Simulation summary

Crystal & Symmetry & Case & Functional & Remark & net magnetic moment μ [Bohr magnetons per atom] & experiment \\
\hline
Fe$_2$AlB$_2$ & P4/mbm & - & DFT (r2SCAN) & - & 0.6 & Fe2AlB2 (orthorhombic Fe2AlB2 type, Cmmm): saturation moment per atom 0.5 μB (powder, SQUID magnetometry) \\
Mn$_3$N$_2$(0001) surface & R-3c & 9.1 Å thick film & DFT-LDA & - & 1.0 & - \\
Co$_3$Ni$_2$(10-11) surface & R-3m & 6.3 Å thick film & DFT (PBEsol) & - & 1.3 & - \\
MnFeGa(110) surface & I4mm & 5.5 Å thick film & hybrid DFT (HSE06) & - & 2.1 & - \\
Co$_4$Ni$_3$(0001) surface & P6$_3$/m & 4.0 Å thick film & DFT (PBEsol) & - & 1.3 & - \\
CoFe(110) surface & Pm-3m & 7.9 Å thick film & TM & - & 2.3 & - \\
MnIr3 & P-6m2 & (11-20) surface, 4.0 Å film & DFT (r2SCAN) & - & 0.5 & - \\
Cr$_2$Se$_2$ClI & Pmm2 & freestanding sheet, thickness of 2 layers & r²SCAN+rVV10 & - & 1.0 & - \\
Ir$_2$CoAl(11-20) surface & P3m1 & 4.1 Å thick film & hybrid DFT (HSE06) & - & 0.4 & - \\
Y$_2$FeC$_2$(001) surface & C2/m & 5.6 Å thick film & DFT (PBEsol) & - & 0.2 & - \\
Li$_2$ReI$_6$ & P-31m & - & r²SCAN+rVV10 & not the ground state & 0.3 & - \\
MgTiCuIn & - & slab cut parallel to the (110) plane, thickness of about 11 Å, with substitution of the outermost In by Ga & DFT (PBEsol) & - & 0.2 & - \\